{"formula": "rhombohedral Fe₆C₃N₂", "sg": "R-3m, rhombohedral", "case": "pressure: 6 GPa", "xc": "HSE06", "calculated band gap [eV]": 0.00}
{"formula": "tetragonal Ti₃Pt₄Bi₄", "sg": "I-42m, tetragonal", "case": "(100) in-plane biaxial strain of -1%", "xc": "PBEsol", "volume per atom [Å³ per atom]": 22.3}
{"formula": "cubic ZnAg₃", "sg": "Pm-3m, cubic", "xc": "PBEsol", "calculated band gap [eV]": 0.00}
{"formula": "Ba2Bi2O5", "sg": "P21/c", "case": "-0.75% uniaxial strain along [010]", "xc": "r2SCAN", "volume per atom [Å³ per atom]": 18.8}
{"formula": "monoclinic Zr₄Au", "sg": "C2/m, monoclinic", "xc": "PBEsol", "heat of formation [eV per atom]": -0.24}
{"formula": "tetragonal LaAu₆Si₂", "sg": "P4/mmm, tetragonal", "xc": "r2SCAN", "near-Fermi-level density of states (DOS, window half-width ≈ 0.2 eV) [states/eV per atom]": 0.368}
{"formula": "tetragonal TaVSi₂As₂", "sg": "P4mm, tetragonal", "xc": "PBEsol", "heat of formation [eV per atom]": -0.55}
{"formula": "A15 V3Si", "sg": "Pm-3n", "xc": "PBEsol", "remark": "doubtful", "polycrystalline shear modulus in the Voigt-Reuss-Hill approximation [GPa]": 50.64, "Young's modulus (Voigt–Reuss–Hill average) [GPa]": 140.4, "isotropic Poisson ratio (VRH)": 0.387, "longitudinal sound speed in the polycrystalline material [km s⁻¹]": 6.801, "transverse acoustic velocity v_T in polycrystalline form [km s⁻¹]": 2.924, "elastic-constant Debye temperature T_D [K]": 421.8, "experiment": "Young's modulus = 213 GPa (ultrasonic), Poisson's ratio = 0.298, longitudinal speed of sound = 7.116 km/s (ultrasonic), transverse speed of sound = 3.819 km/s (ultrasonic), Debye temperature = 420 K (A15, approximate)"}
{"formula": "orthorhombic MnFe₃PtNi₃", "sg": "Imm2, orthorhombic", "case": "(001) in-plane biaxial strain of -1%", "xc": "PET-OMat-S (machine-learned potential)", "volume per atom [Å³ per atom]": 11.9}
{"formula": "CsBrCl2", "sg": "P63/mmc", "xc": "TASK", "calculated band gap [eV]": 3.45}
{"formula": "monoclinic SrPtAl₂", "sg": "P2₁/m, monoclinic", "case": "lattice fixed to that of SrFeAl₂", "xc": "PBEsol", "bulk modulus [GPa]": 77}
{"formula": "La2GaAl2Sb", "sg": "P-6m2", "xc": "PET-MAD-S 1.6 (machine-learned potential)", "remark": "without LO-TO splitting", "top zone-centre optical mode [cm^-1]": 316}
{"formula": "tetragonal manganese(II) telluride (MnTe)", "sg": "I-4m2, tetragonal", "xc": "HSE12s", "calculated band gap [eV]": 3.08, "experiment": "MnTe (hexagonal, P63/mmc): optical gap = 1.35 eV (80 K, optical absorption)"}
{"formula": "orthorhombic Mn₂Fe₂CoNi₃", "sg": "Fmmm, orthorhombic", "xc": "HSEsol", "remark": "doubtful: the cells may differ in a second way, such as a distortion that only some of them made, so their differences needn't come from the stated change", "near-Fermi-level density of states (DOS, window half-width ≈ 0.4 eV) [states/eV per atom]": 0.230, "electron spin polarization in an energy window around E_F [%]": -20.51, "maximum local spin moment [μB]": 3.926}
{"formula": "anatase-type stannic oxide", "xc": "SevenNet-0 (machine-learned potential)", "polycrystalline shear modulus in the Voigt-Reuss-Hill approximation [GPa]": 39.80, "Young's modulus (Voigt–Reuss–Hill average) [GPa]": 108.7, "ΔE relative to Pbca [meV per atom]": 14.55, "isotropic Poisson ratio (VRH)": 0.366, "longitudinal sound speed in the polycrystalline material [km s⁻¹]": 5.669, "transverse acoustic velocity v_T in polycrystalline form [km s⁻¹]": 2.607, "experiment": "SnO2 (P42/mnm): shear modulus = 98 GPa (polycrystal, 293 K), Young's modulus = 263 GPa (298 K), Poisson's ratio = 0.29 (single crystal, Voigt-Reuss-Hill average of ultrasonic elastic constants), longitudinal speed of sound = 7.046 km/s (single crystal, Voigt-Reuss-Hill average of ultrasonic elastic constants); SnO2 (rutile, P42/mnm): transverse speed of sound = 3.75 km/s (polycrystal)"}
{"formula": "orthorhombic Pb₂CdSnTe₄", "sg": "Imm2, orthorhombic", "xc": "LDA", "remark": "doubtful: it includes the strain energy of another functional's geometry", "relative energy vs. the P4mm ordering with 29% heteroatomic pairs [meV per atom]": -1.487}
{"formula": "tetragonal Sr₃Tl", "sg": "P4/mmm, tetragonal", "xc": "PBEsol", "heat of formation [eV per atom]": -0.24}
{"formula": "tetragonal TiWMn", "sg": "I4mm, tetragonal", "case": "(110)-plane biaxial strain: +2%, cell clamped out of plane", "xc": "r2SCAN", "near-Fermi-level density of states (DOS, window half-width ≈ 0.2 eV) [states/eV per atom]": 0.399, "average v_F [10⁵ m/s]": 5.264, "E_strained − E_unstrained [meV per atom]": 17.15, "average in-plane stress (σ_xx + σ_yy)/2 (tensile > 0) [GPa]": 9.516}
{"formula": "tetragonal FePt₃Mg₂", "sg": "P4/mmm, tetragonal", "xc": "WC", "near-Fermi-level density of states (DOS, window half-width ≈ 0.2 eV) [states/eV per atom]": 0.701, "electron spin polarization in an energy window around E_F [%]": -55.29, "maximum local spin moment [μB]": 3.169}
{"formula": "rhombohedral ordered Mg₀.₄Hg₀.₄Zn₀.₂Te", "sg": "R3m, rhombohedral", "xc": "r2SCAN", "heat of formation [eV per atom]": -0.39}
{"formula": "HfTiNi", "sg": "Pnma", "xc": "r²SCAN+rVV10", "heat of formation [eV per atom]": -0.34}
{"formula": "Pb4SnSTe4", "sg": "I4/mmm", "xc": "EV93", "electron effective mass [m_0]": 0.29}
{"formula": "trigonal Ba₃FeNb₂O₉", "sg": "P-3m1, trigonal", "xc": "PET-OMat-S (machine-learned potential)", "bulk modulus [GPa]": 112}
{"formula": "orthorhombic LaIn₂", "sg": "Cmmm, orthorhombic", "xc": "HSE06", "volume per atom [Å³ per atom]": 28.0}
{"formula": "tetragonal Y₃Rh₂Au", "sg": "P4/mmm, tetragonal", "xc": "HSEsol", "remark": "doubtful", "near-Fermi-level density of states (DOS, window half-width ≈ 0.2 eV) [states/eV per atom]": 0.479}
{"formula": "orthorhombic Sr₂Ga₂Bi", "sg": "Cmmm, orthorhombic", "xc": "r2SCAN", "heat of formation [eV per atom]": -0.66}
{"formula": "cubic La₂FeScSe₆", "sg": "Fm-3m, cubic", "case": "pressure: 1 GPa", "xc": "CHGNet 0.3.0 (machine-learned potential)", "volume per atom [Å³ per atom]": 22.7}
{"formula": "Sc8AsPBi6", "sg": "Immm", "xc": "r2SCAN", "volume per atom [Å³ per atom]": 25.2}
{"formula": "monoclinic tin(II) telluride (SnTe)", "sg": "P2₁/m, monoclinic", "xc": "rVV10", "theoretical density [g/cc]": 6.071, "average nearest-neighbour interatomic distance [angstrom]": 2.975, "lattice parameter a [angstrom]": 4.568, "lattice parameter b [angstrom]": 4.645, "c-axis lattice parameter [angstrom]": 6.686, "conventional-cell β [degrees]": 108.3, "experiment": "SnTe (cubic, Fm-3m): density = 6.5 g/cm³ (298 K)"}
{"formula": "rhombohedral Nb₃Ru₄Sn", "sg": "R-3m, rhombohedral", "xc": "r2SCAN", "remark": "without LO-TO splitting", "top zone-centre optical mode [cm^-1]": 212}
{"formula": "orthorhombic ordered Cs₀.₅Rb₁.₅RhSb₂", "sg": "Amm2, orthorhombic", "xc": "TASK", "remark": "doubtful", "near-Fermi-level density of states (DOS, window half-width ≈ 0.2 eV) [states/eV per atom]": 0.444}
{"formula": "tetragonal Fe₈Li₃ZnGe₄", "sg": "I4/mmm, tetragonal", "xc": "MACE-MPA-0 (machine-learned potential)", "remark": "without LO-TO splitting", "top zone-centre optical mode [cm^-1]": 461}